| Compound | Symmetry | System | Functional | Result | measured |
|---|---|---|---|---|---|
| MnBr2 | P-1, triclinic | - | r2SCAN+U+rVV10 | E_form -1.24 eV/atom | MnBr2 (P-3m1): formation enthalpy -91 kcal/mol (298 K) |
| FeSbO4 | Cm | - | DFT-r2SCAN | mean atomic volume 11.1 A^3/atom | - |
| Mg2NCl | R-3m, rhombohedral | - | DFT-r2SCAN | magnetic moment per atom 0.00 μ_B/atom | - |
| KTcF4 | P21/c | - | r2SCAN+rVV10 | E_form -2.54 eV/atom | - |
| Sb3AsS6 | Pmc2_1, orthorhombic | - | DFT-HSE06 | calculated E_gap 1.45 eV | - |
| calcite-type CrBO3 | - | - | r2SCANh | magnetic moment per atom 0.00 μ_B/atom | - |
| K2NbI4F2 | I4/mmm, tetragonal | bands: r2scan | DFT-r2SCAN | W (frontier d band) 0.50 eV; maximum hopping amplitude t_max of the frontier d bands 0.061 eV; electronic dimensionality from the connectivity of the dominant hopping integrals 2; frontier d-level spread 0.00 eV | - |
| Ra2HfWO6 | I4/mmm, tetragonal | - | DFT-HSE06 | maximum atomic magnetic moment μ_max 0.85 μB; net magnetization 0.00 T | - |
| wurtzite MgS | P63mc | - | HSEsol | E_form -1.58 eV/atom | MgS (Fm-3m): formation enthalpy -346 kJ/mol, or -1.793 eV/atom (298.15 K) |
| HfGeTe | P4/nmm, tetragonal | - | DFT-PBE | mass per unit volume 8.72 g/cc; energy of cohesion 4.86 eV/atom; DOS(EF) 0.23 per eV per atom | density 9.88 g/cm³ (tetragonal, X-ray density) |
| K5AgBi2 | R-3m, rhombohedral | - | r2SCAN+rVV10 | mean atomic volume 38.1 A^3/atom | - |
| Mn2SnS4 | Cmmm, orthorhombic | - | DFT-HSE06 | calculated direct band gap 1.86 eV | - |
| Cs2AuSb | Cmcm, orthorhombic | - | DFT-PBE | magnetic moment per atom 0.00 μ_B/atom | - |
| AgNbO3 | R3c | - | DFT-r2SCAN | mean atomic volume 12.3 A^3/atom | AgNbO3 (Pbcm): volume 12.15 Å³/atom (292 K, diffraction) |
| Tl2AuNbO4 | Amm2, orthorhombic | - | DFT-HSE06 | calculated direct band gap 2.37 eV | - |
| HBr3 | P2_1, monoclinic | - | r2SCAN+rVV10 | mean atomic volume 26.6 A^3/atom | - |